orthorhombic NbCoMo$_4$ [Cmm2, No. 35] (constrained to the NbWMo$_4$ lattice) was studied in HSE06, where its magnetic moment equals 0.4 μB/atom. Within HSE06, tetragonal LiYS$_2$ [I4$_1$/amd, No. 141] is found to have a calculated band gap of 3.0 eV. tetragonal Pd$_4$Cu [I4/mmm, No. 139] was studied in BEEF-vdW, where its calculated band gap equals 0.0 eV. hexagonal KBC [P6$_3$/mmc, No. 194] was studied in PBEsol, where its lowest optical phonon at the zone centre (negative if imaginary) equals 104.8 cm⁻¹. Within r2SCAN, LaLuCo2Si2 [Imma] (+1.2% uniaxial strain along [100]) (remark: doubtful: two programs disagree under PBEsol) is found to have a lattice constant c of 14.86 Å and a mean transverse strain of -0.365 %. rhombohedral GeSbSe$_3$ [R-3, No. 148] was studied in mTASK, where its hole mass (harmonic mean over directions) equals 0.330 m_e. orthorhombic SrSn$_4$Se$_5$ [Immm, No. 71] (uniaxial strain ε = -3% along [010]) was studied in PBEsol, where its energy relative to the unstrained cell equals 11.72 meV/atom and its uniaxial stress, positive in tension equals -4.792 GPa. rhombohedral Sc$_2$InGaN$_4$ [R3m, No. 160] was studied in r2SCAN (remark: without LO-TO splitting), where its highest zone-center phonon equals 655 cm-1. RbPt2Se3 [R-3m] was studied in r2SCAN+D3(BJ), where its calculated smallest direct gap equals 1.138 eV. cubic Ba$_2$GaSbO$_6$ [Fm-3m, No. 225] was studied in HISS+SOC (remark: without LO-TO splitting), where its highest zone-center phonon equals 779 cm-1. Within r2SCAN, rhombohedral P$_4$Te$_3$ [R-3m, No. 166] (remark: doubtful: it relaxed to a cell whose proportions differ from the given one's by over 8%) is found to have a formation energy of 0.3 eV/atom. Within r2SCAN+SOC, Hf3VC4 [I4/mmm] is found to have a volume of 12 Å³/atom. Within DD-r2SCANH, YVO4 [I41/amd] is found to have a calculated smallest direct gap of 5.573 eV. When YVO4 (I41/amd) is measured, the band gap is 3.7 eV (phosphor host, Eu activated). tetragonal HgTe (mercury telluride) [P4$_2$/mnm, No. 136] ((001) in-plane biaxial strain of +1%) was studied in r2SCAN+rVV10, where its volume equals 37 Å³/atom. In experiments on unstrained HgTe (F-43m), the volume is 34.01 Å³/atom (diffraction). Within r2SCAN, orthorhombic Mo$_2$CoB$_2$ [Immm, No. 71] (remark: without LO-TO splitting) is found to have a highest zone-center phonon of 634 cm-1. Within PBEsol, trigonal BaRu$_2$O$_6$ [P-31m, No. 162] is found to have a lowest optical phonon at the zone centre (negative if imaginary) of 60.62 cm⁻¹. tetragonal Sr$_2$MnSnO$_6$ [I4/m, No. 87] ((001) in-plane biaxial strain of -1.2%) was studied in r2SCAN, where its lowest optical phonon at the zone centre (negative if imaginary) equals 86.00 cm⁻¹. Within r2SCAN, MgZnO2 [P4/mmm] (at 15 GPa) is found to have a change in volume of -6.887 %. rhombohedral Y$_2$SbSe [R-3m, No. 166] was studied in WC, where its formation energy equals -1.5 eV/atom. Within HSE06, PtPdNi4 [F-43m] (remark: doubtful) is found to have a magnetic moment of 0.6 μB/atom. Within HSE06, hexagonal Ni$_6$GeSi$_2$ [P-6, No. 174] (constrained to the Pd$_6$GeSi$_2$ lattice) is found to have a calculated band gap of 0.0 eV. Within DD-r2SCANH, monoclinic LaScIn$_2$N$_4$ [C2/m, No. 12] (constrained to the YScIn$_2$N$_4$ lattice) is found to have a calculated smallest direct gap of 2.870 eV. tetragonal MgYPd$_2$ [P4/mmm, No. 123] was studied in PET-OMat-S (machine-learned potential), where its bulk modulus equals 85 GPa. CdGa4P4Se [R3m] was studied in r2SCAN, where its lattice constant a equals 3.906 Å, its lattice constant c equals 49.15 Å, its density equals 4.559 g/cm³, its mean distance to the nearest neighbour equals 2.391 Å, its shortest distance from P to its first shell of neighbours equals 2.373 Å and its longest distance from P to its first shell of neighbours equals 2.493 Å. Within SevenNet-0 (machine-learned potential), hexagonal Nb$_4$ZnSiC$_2$ [P-6m2, No. 187] is found to have a bulk modulus of 162 GPa. Within r2SCAN+rVV10, cubic perovskite strontium metasilicate is found to have a calculated smallest direct gap of 4.486 eV. monoclinic Ta$_4$NbW [C2/m, No. 12] ((010) in-plane biaxial strain of -0.8%) was studied in PBEsol, where its volume equals 17 Å³/atom. Within PBEsol, trigonal TaNb$_2$Ti$_2$N$_5$ [P3m1, No. 156] is found to have a calculated band gap of 0.0 eV. CsCl-type ruthenium aluminide (-4.5% axial strain along [111] at fixed cross-section) was studied in PBEsol, where its lowest optical phonon at the zone centre (negative if imaginary) equals 326.5 cm⁻¹, its resistivity from phonons at 300 K (in the basal plane) equals 6.063 μΩ cm, its resistivity from phonons at 300 K (along c) equals 5.687 μΩ cm, its electron-phonon coupling constant λ equals 0.348 and its electrons' mean free path at 300 K equals 9.754 nm. Experimentally, unstrained RuAl (Pm-3m) has a resistivity of 14.3 μΩ cm (polycrystal, 300 K, van der Pauw). Within MS0, AuAgSn [P4/nmm] is found to have a density of states within about 0.2 eV of the Fermi level of 0.324 states/eV per atom. tetragonal Sc$_4$NbV$_3$Si$_4$ [I-42m, No. 121] was studied in r2SCAN, where its lowest optical phonon at the zone centre (negative if imaginary) equals 139.5 cm⁻¹. Within rSCAN, Be4SeO3 [P-43m] is found to have an energy of mixing from BeSe and BeO in the F-43m structure of 458.4 meV/atom.